crystal; space group; experimental value; method; remark; calculated band gap [eV]
trigonal TlTiSbO₆; #149; -; HSE06; -; 3.05
rhombohedral Au; #167; Au (Fm-3m): band gap = 0 eV (a metal, no gap); r²SCAN+rVV10; -; 0.00
monoclinic LaGaSi₅N₈; #8; -; HSE06; -; 4.33
TlBiS2; R-3m; band gap = 0.4 eV; HSE06 with spin-orbit coupling; -; 0.26
PrCuS2; P21/c; -; HSE06; 4f levels left out; 2.05
tetragonal Tl₂CaCdF₆; #123; -; r²SCAN+rVV10; -; 3.61
tetragonal BaAs₂N₄; #97; -; HSE06; -; 4.01
cubic CO₂; #205; -; DD-RSH-CAM; -; 12.47
OsPt2Sb2As2Te2; Pbca; -; HSE06; -; 0.29
cubic La₃Au₃Sb₄; #220; band gap = 0.15 eV (polycrystal, optical reflectivity); r2SCAN; -; 0.76
rhombohedral InGa₂O₃N; #160; -; HSE06; -; 2.65
monoclinic Cd₃₀SnSe₂₁S₁₁; #8; -; HSE06; -; 1.42